tetragonal ordered Ta0.5Nb0.5 (space group P4/nmm, No. 129) was studied in r2SCAN, where its elastic constant C13 equals 150.3 GPa, its elastic constant C33 equals 266.4 GPa, its elastic constant C44 equals 36.64 GPa, its Drude plasma energy (mean over directions) equals 8.314 eV, its Drude plasma energy (in the basal plane) equals 8.267 eV and its Drude plasma energy (along c) equals 8.408 eV.
NbW2 (space group I4/mmm) was studied in LDA, where its elastic constant C13 equals 184.9 GPa, its elastic constant C33 equals 471.2 GPa, its elastic constant C44 equals 112.9 GPa, its Poisson's ratio (Hill average) equals 0.307, its longitudinal speed of sound in a polycrystal equals 5.304 km/s and its transverse speed of sound in a polycrystal equals 2.797 km/s.
Within PBEsol, wurtzite ZnS is found to have an elastic constant C13 of 47.04 GPa, an elastic constant C33 of 150.8 GPa, an elastic constant C44 of 28.32 GPa, a Poisson's ratio (Hill average) of 0.313, a longitudinal speed of sound in a polycrystal of 5.431 km/s and a transverse speed of sound in a polycrystal of 2.833 km/s. In the lab, ZnS (P63mc) shows a C13 of 50.9 GPa, a C33 of 140 GPa (single crystal, ultrasonic), a C44 of 28.6 GPa and a Poisson's ratio of 0.31 (single crystal). In the lab, ZnS (F-43m) shows a transverse speed of sound of 2.78 km/s (from the shear modulus and density). In the lab, ZnS (phase not stated) shows a longitudinal speed of sound of 5.47 km/s.
Within PBEsol, SrGaGeH (space group P3m1) is found to have an elastic constant C13 of 22.71 GPa, an elastic constant C33 of 65.37 GPa, an elastic constant C44 of 42.46 GPa, a Poisson's ratio (Hill average) of 0.179, a longitudinal speed of sound in a polycrystal of 4.595 km/s and a transverse speed of sound in a polycrystal of 2.873 km/s.
Within PBE, rhombohedral TiMgSe3 (space group R-3, No. 148) is found to have an elastic constant C13 of 40.18 GPa, an elastic constant C33 of 93.70 GPa, an elastic constant C44 of 24.40 GPa, a Poisson's ratio (Hill average) of 0.305, a longitudinal speed of sound in a polycrystal of 4.543 km/s and a transverse speed of sound in a polycrystal of 2.407 km/s.
AlB2-type TaB2 was studied in r2SCAN, where its elastic constant C13 equals 212.1 GPa, its elastic constant C33 equals 461.9 GPa, its elastic constant C44 equals 228.8 GPa, its Drude plasma energy (mean over directions) equals 9.348 eV, its Drude plasma energy (in the basal plane) equals 9.206 eV and its Drude plasma energy (along c) equals 9.625 eV.
Within PBEsol, tetragonal ordered Sc0.5Al0.5N (space group P4/mmm, No. 123) is found to have an elastic constant C13 of 133.1 GPa, an elastic constant C33 of 405.1 GPa, an elastic constant C44 of 202.3 GPa, a Poisson's ratio (Hill average) of 0.189, a longitudinal speed of sound in a polycrystal of 10.54 km/s and a transverse speed of sound in a polycrystal of 6.526 km/s.
trigonal NbHfCN (space group P3m1, No. 156) was studied in PBEsol, where its elastic constant C13 equals 143.5 GPa, its elastic constant C33 equals 593.6 GPa, its elastic constant C44 equals 125.0 GPa, its Drude plasma energy (mean over directions) equals 3.395 eV, its Drude plasma energy (in the basal plane) equals 2.787 eV and its Drude plasma energy (along c) equals 4.364 eV.
Within r2SCAN, hexagonal Nb2CSi (space group P-6m2, No. 187) is found to have an elastic constant C13 of 116.3 GPa, an elastic constant C33 of 446.1 GPa, an elastic constant C44 of 131.6 GPa, a Drude plasma energy (mean over directions) of 3.061 eV, a Drude plasma energy (in the basal plane) of 3.402 eV and a Drude plasma energy (along c) of 2.227 eV.
trigonal ordered Mg0.5Zn0.5Se (space group P3m1, No. 156) was studied in PBEsol, where its elastic constant C13 equals 36.75 GPa, its elastic constant C33 equals 96.24 GPa, its elastic constant C44 equals 15.40 GPa, its Poisson's ratio (Hill average) equals 0.343, its longitudinal speed of sound in a polycrystal equals 4.361 km/s and its transverse speed of sound in a polycrystal equals 2.130 km/s.
AlH3 (space group R-3c) (at 20 GPa) was studied in PBEsol, where its elastic constant C13 equals 74.17 GPa, its elastic constant C33 equals 217.8 GPa, its elastic constant C44 equals 91.47 GPa, its Poisson's ratio (Hill average) equals 0.224, its longitudinal speed of sound in a polycrystal equals 10.46 km/s and its transverse speed of sound in a polycrystal equals 6.239 km/s.
tetragonal Al2CuNi (space group P4/mmm, No. 123) was studied in r2SCAN, where its elastic constant C13 equals 132.1 GPa, its elastic constant C33 equals 198.0 GPa, its elastic constant C44 equals 125.3 GPa, its Drude plasma energy (mean over directions) equals 6.706 eV, its Drude plasma energy (in the basal plane) equals 6.940 eV and its Drude plasma energy (along c) equals 6.211 eV.
Within PBEsol, hexagonal close-packed Ru (at p = 3 GPa) is found to have an elastic constant C13 of 204.6 GPa, an elastic constant C33 of 728.9 GPa, an elastic constant C44 of 211.7 GPa, a Poisson's ratio (Hill average) of 0.249, a longitudinal speed of sound in a polycrystal of 7.203 km/s and a transverse speed of sound in a polycrystal of 4.165 km/s. In the lab, Ru (P63/mmc) at ambient pressure shows a C44 of 181 GPa and a longitudinal speed of sound of 6530 m/s, or 6.53 km/s. In the lab, Ru (hcp, P63/mmc) at ambient pressure shows a C33 of 624.2 GPa, a Poisson's ratio of 0.25 and a transverse speed of sound of 3740 m/s. In the lab, Ru (hexagonal, P63/mmc) at ambient pressure shows a C13 of 167.4 GPa (single crystal, 293 K, ultrasonic).
TiAgCuAl (space group P4mm) was studied in PBEsol, where its elastic constant C13 equals 116.1 GPa, its elastic constant C33 equals 155.1 GPa, its elastic constant C44 equals 88.59 GPa, its Drude plasma energy (mean over directions) equals 4.933 eV, its Drude plasma energy (in the basal plane) equals 5.216 eV and its Drude plasma energy (along c) equals 4.311 eV.
RuCoSi2 (space group P4/mmm) (on the lattice of RuCoAl2) was studied in PBE, where its elastic constant C13 equals 114.5 GPa, its elastic constant C33 equals 222.9 GPa, its elastic constant C44 equals 37.73 GPa, its Poisson's ratio (Hill average) equals 0.363, its longitudinal speed of sound in a polycrystal equals 5.642 km/s and its transverse speed of sound in a polycrystal equals 2.619 km/s.
hexagonal ordered Hg0.5Zn0.5S (space group P63mc, No. 186) was studied in PBEsol, where its elastic constant C13 equals 48.76 GPa, its elastic constant C33 equals 123.6 GPa, its elastic constant C44 equals 20.73 GPa, its Poisson's ratio (Hill average) equals 0.348, its longitudinal speed of sound in a polycrystal equals 3.965 km/s and its transverse speed of sound in a polycrystal equals 1.916 km/s.
Within PBEsol, epsilon-HfH2 is found to have an elastic constant C13 of 127.0 GPa, an elastic constant C33 of 184.0 GPa, an elastic constant C44 of 43.44 GPa, a Poisson's ratio (Hill average) of 0.393, a longitudinal speed of sound in a polycrystal of 4.170 km/s and a transverse speed of sound in a polycrystal of 1.748 km/s.
Within r2SCAN, AlB2-type MoB2 (at the lattice parameters of NbB2) is found to have an elastic constant C13 of 189.3 GPa, an elastic constant C33 of 309.4 GPa, an elastic constant C44 of 119.1 GPa, a Drude plasma energy (mean over directions) of 8.002 eV, a Drude plasma energy (in the basal plane) of 7.593 eV and a Drude plasma energy (along c) of 8.762 eV.
tetragonal GaAl2P2As (space group I-4m2, No. 119) was studied in PBEsol, where its elastic constant C13 equals 60.08 GPa, its elastic constant C33 equals 123.4 GPa, its elastic constant C44 equals 57.99 GPa, its Poisson's ratio (Hill average) equals 0.264, its Vickers hardness (empirical estimate) equals 6.843 GPa and its longitudinal speed of sound in a polycrystal equals 6.436 km/s.
Within PBEsol, rhombohedral ordered In0.25Al0.75Sb (space group R3m, No. 160) is found to have an elastic constant C13 of 28.09 GPa, an elastic constant C33 of 96.66 GPa, an elastic constant C44 of 23.36 GPa, a Poisson's ratio (Hill average) of 0.278, a Vickers hardness (empirical estimate) of 3.996 GPa and a longitudinal speed of sound in a polycrystal of 4.309 km/s.
trigonal Al3P2As (space group P3m1, No. 156) was studied in PBEsol, where its elastic constant C13 equals 43.71 GPa, its elastic constant C33 equals 157.7 GPa, its elastic constant C44 equals 38.36 GPa, its Poisson's ratio (Hill average) equals 0.274, its Vickers hardness (empirical estimate) equals 6.584 GPa and its longitudinal speed of sound in a polycrystal equals 7.022 km/s.